Calculations on FeNiSe4 in C2/m with r2SCAN+rVV10 yield a N(E) within ~0.2 eV of E_F of 0.521 states/eV per atom, an electron spin polarization in an energy window around E_F of -51.42 % and a largest local spin magnetic moment μ_spin of 1.923 Bohr magnetons.

Calculations on the (110) surface of Sr2MgAu in P4/mmm (10.8 Å film) with DFT-HSE06 yield a N(E) within ~0.2 eV of E_F of 0.663 states/eV per atom.

With DFT-HSE06, we obtain for a Mo dopant on an Al site (Mo_Al) in rhombohedral perovskite lanthanum aluminate (1 of 8 replaced) a computed electronic gap between occupied and empty levels of 3.088 eV, a net spin magnetization integrated over the cell of 3 Bohr magnetons and a largest local spin magnetic moment μ_spin of 2.351 Bohr magnetons.

With DFT-r2SCAN, we obtain for the (100) surface of PbTi2O5 in Pmmn (9.3 Å film) an electron affinity χ of 2.80 eV.

With DFT-PBEsol, we obtain for V2BiDyO8 in I-4m2 a mass per unit volume of 6.073 g/cm^3, an average nearest-neighbour interatomic distance of 1.816 angstrom, an a of 7.209 angstrom, a c-axis length of 6.328 angstrom, a Dy–neighbour distance averaged over the 8 closest atoms of 2.374 angstrom and a Bi–neighbour distance averaged over the 8 closest atoms of 2.420 angstrom.

With DFT-r2SCAN, we obtain for neutral Cu on the Ru site (Cu_Ru) (site 2 of 2) in Al6CuNi3Ru2 in P4mm (48-atom simulation cell) a N(E) within ~0.4 eV of E_F of 0.348 states/eV per atom.

Calculations on a neutral Zr vacancy (V_Zr) in a sheet of zirconium tetrafluoride (supercell size: 40 atoms, chemical potential limit: Zr-rich) with DFT-PBEsol yield a formation energy E_f of 21.69 eV.

Calculations on TaPtIn in F-43m with DFT-PBEsol yield a V/N of 19.8 Å3/atom.

Calculations on ordered Ta0.25Nb0.75Al3 in P2/m with r2SCAN+D3(BJ) yield a N(E) within ~0.4 eV of E_F of 0.154 states/eV per atom.

With DFT-HSE06, we obtain for a neutral Ga interstitial in Sc7Ga3N2 in Cmmm (24-atom cell) a N(E) within ~0.4 eV of E_F of 0.357 states/eV per atom.

With SG4, we obtain for a neutral Te vacancy (V_Te) (site 2 of 2) in Y6Si2PTe3 in C2/m (36-atom simulation cell) a N(E) within ~0.4 eV of E_F of 0.334 states/eV per atom.

With DFT-HSE06, we obtain for InWO4 in C2/m an In–neighbour distance averaged over the 6 closest atoms of 2.143 angstrom.

With DFT-HSE06, we obtain for a Ga dopant on a Ge site (Ga_Ge) in Nb2Zr3Ge3 in P63/mcm (1 of 12 replaced) an energy of substitution of 0.44 eV.

Calculations on Nb2VO6 in P42/mnm with DFT-HSE06 (remark: not the ground state) yield a N(E) within ~0.4 eV of E_F of 0.061 states/eV per atom, an electron spin polarization in an energy window around E_F of 89.78 % and a largest local spin magnetic moment μ_spin of 2.169 Bohr magnetons.

Experiment gives undoped LaGaO3 (Pnma) a band gap of 4.4 eV. Calculations on a Eu dopant on a La site (Eu_La) in orthorhombic lanthanum gallate (1 of 8 replaced) with DFT-HSE06 (remark: doubtful) yield a computed maximum gap around the Fermi energy of 2.835 eV.

With DFT-PBEsol, we obtain for a Sb dopant on a Te site (Sb_Te) (site 3 of 3) in CdPb5Se3Te3 in P3m1 (1 of 12 replaced) an energy of substitution of 1.32 eV.

Calculations on the (010) surface of Mg2Cd2S3Se in Cm (10.3 Å film) with DFT-HSE06 yield an electron affinity χ of 3.46 eV.

With r2SCAN+SOC, we obtain for AlTiZrSc in P4/nmm a computed E_gap of 0.00 eV.

With DFT-PBEsol, we obtain for an As dopant on a Te site (As_Te) (next to 2 Cd and 2 Zn) in ZnCd3S2Te2 in Pmm2 (1 of 8 replaced) an energy of substitution of 1.17 eV.

With DFT-HSE06, we obtain for Ti substituting for Si in Ta2Si in I4/mcm (1 in 8) an energy of substitution of 3.24 eV.

With HSE12, we obtain for triuranium octoxide in Cmmm a largest local spin magnetic moment μ_spin of 0.844 Bohr magnetons.

With DFT-PBEsol, we obtain for a thin film exposing the (11-20) face of Ti3MgO6 (roughly 8 angstroms thick, using the ordered phase's crystallographic axes, outermost oxygen atoms replaced by nitrogen) an E_vac − E_VBM of 6.03 eV.

With vdW-DF3-opt1, we obtain for the (11-20) surface plane of In3Te2 in R-3m (slab thickness = 8.6 Å) a vacuum work function of 4.46 eV.

Calculations on Ga8Au3Ag3Sr2 in Immm with MACE-MPA-0 (machine-learned potential) yield a polycrystalline shear modulus in the Voigt-Reuss-Hill approximation of 13.52 GPa, a modulus of elasticity (Hill average) of 37.60 GPa, a highest Γ-point phonon frequency of the simulation cell of 162.2 cm^-1, an excess enthalpy over a mechanical mixture of P4/mmm SrAg3Ga4 and P4/mmm SrAu3Ga4 of -1.515 meV per atom, a Poisson's ratio ν_H in the Hill approximation of 0.390 and a polycrystalline longitudinal sound velocity of 3.089 km/s.